At the PBEsol level, cubic Li3Au in Fm-3m (remark: doubtful) shows an a-axis lattice constant of 6.211 Å. When Li3Au (Fm-3m) is measured, a = 6.302 Å (Fe3Al type (D0_3)).
According to PBE, arsenic-site selenium in rhombohedral Ga4P3As in R-3m (1/4 substitution) has an a-axis lattice constant of 7.885 Å, a lattice parameter c of 19.54 Å, an average bond length at the dopant site (4 nearest neighbors) of 2.549 Å and a volume change per atom of 0.796 %.
According to PBEsol, orthorhombic Pt3Ge2 in Cmcm has an a-axis lattice constant of 3.471 Å, a cell length b of 12.14 Å and a lattice parameter c of 7.589 Å.
At the PBEsol level, niobium-site molybdenum in monoclinic SbNbTe4 in P2/m (1/4 substitution) shows an a-axis lattice constant of 6.199 Å, a cell length b of 3.759 Å, a lattice parameter c of 7.467 Å, an average bond length at the dopant site (6 nearest neighbors) of 2.732 Å and a volume change per atom of -1.171 %.
At the PBE level, rhombohedral HgZnSeTe in R3m shows an a-axis lattice constant of 4.377 Å and a lattice parameter c of 21.74 Å.
According to PBE, orthorhombic Fe2PtNiB2 in Fmm2 has an a-axis lattice constant of 4.385 Å, a cell length b of 7.248 Å, a lattice parameter c of 7.511 Å, a volumetric mass density of 10.77 g/cc, a mean nearest-neighbour distance of 2.198 Å and an average bond length from Ni to its 4 closest atoms of 2.188 Å.
According to PBEsol, hexagonal CdS has an a-axis lattice constant of 4.131 Å, a lattice parameter c of 6.722 Å, a volumetric mass density of 4.830 g/cc, a mean nearest-neighbour distance of 2.525 Å and an average bond length from Cd to its 4 closest atoms of 2.527 Å. As measured, it has a = 4.135 Å (300 K) and a density of 4.82 g/cm³ (greenockite, hexagonal).
At the PBE level, tin-site zinc in δ-AuSn in P63/mmc (1/16 substitution) shows an a-axis lattice constant of 4.376 Å, a lattice parameter c of 5.655 Å, an average bond length at the dopant site (6 nearest neighbors) of 2.794 Å and a volume change per atom of -1.349 %.
According to PBEsol, molybdenum-site titanium in tetragonal MoGe2 (+1% biaxial strain in the (001) plane, 1/9 doping) has an a-axis lattice constant of 3.332 Å, a lattice parameter c of 8.182 Å, an average bond length at the dopant site (10 nearest neighbors) of 2.725 Å and a volume change per atom of 0.400 %.
According to PBE+D3(BJ), ZrAsBr in P3m1 has an a-axis lattice constant of 3.763 Å, a lattice parameter c of 6.183 Å, a volumetric mass density of 5.387 g/cc, a mean nearest-neighbour distance of 2.682 Å and an average layer-to-layer distance of 6.183 Å.
At the r2SCAN level, rocksalt HfN in Fm-3m shows an a-axis lattice constant of 4.511 Å. As measured, HfN (Fm-3m) has a = 4.525 Å.
At the PBEsol level, Ti3Pd5 in P4/mmm shows an a-axis lattice constant of 3.259 Å and a lattice parameter c of 11.34 Å. Experiment gives Ti3Pd5 (P4/mmm) a = 3.263, c = 11.436 Å (tetragonal tP8).
According to PBE, aluminum-site cadmium (site 2 of 4) in trigonal IrAl in P3m1 (-3% biaxial strain in the (0001) plane, 1/16 doping) has an a-axis lattice constant of 2.777 Å, a lattice parameter c of 16.99 Å, an average bond length at the dopant site (12 nearest neighbors) of 2.748 Å and a volume change per atom of 1.114 %.
According to PBEsol, tetragonal LaC2 in I4/mmm has an a-axis lattice constant of 3.891 Å, a lattice parameter c of 6.528 Å, a volumetric mass density of 5.476 g/cc, a mean nearest-neighbour distance of 1.736 Å and a shortest nearest-neighbor distance of 1.297 Å. Experimentally, it has a = 3.94, c = 6.572 Å (body-centred tetragonal) and a density of 5.35 g/cm³ (293 K).
At the r2SCAN level, monoclinic Ta2O5 in C2/m shows an a-axis lattice constant of 8.441 Å, a cell length b of 6.801 Å, a lattice parameter c of 5.556 Å and a lattice angle β of the conventional cell of 129.8 deg.
At the PBE level, In in R-3m shows an a-axis lattice constant of 3.441 Å and a lattice parameter c of 8.045 Å.